Experimentally, Pd (Fm-3m) has a volume of 14.75 Å³/atom (diffraction). With r²SCAN, at 300 K with vibrations, we obtain for Pd a volume of 15.2 Å³ per atom.

As measured, BeAl2O4 (Pnma) has a volume of 8.12 Å³/atom (298 K, diffraction). Calculations on BeAl2O4 (space group Pnma) with HSE06+D3 yield a volume of 7.9 Å³ per atom.

Experimentally, CeTe3 (Ama2) has a volume of 31.13 Å³/atom (diffraction). With r²SCAN, we obtain for CeTe₃ (space group Cmcm, #63) a volume of 32.4 Å³ per atom.

Measurements on Se (P3221) find a volume of 27.10 Å³/atom (diffraction). With GGA-PBE, we obtain for trigonal Se a volume of 29.9 Å³ per atom.